First-principles data

r²SCAN predicts that AlN (F-43m) (-1% uniaxial strain along [001]) has a static ε<sub>r</sub> of 8.0. When AlN (F-43m) is measured, the static permittivity is 8.07 (film, from the ellipsometric dielectric function).
GGA-PBEsol predicts that monoclinic Ni1 Pd1 Pt2 Si4 (Pm) (remark: doubtful: it includes the strain energy of another functional's geometry) has a heat of formation of -0.67 eV per atom.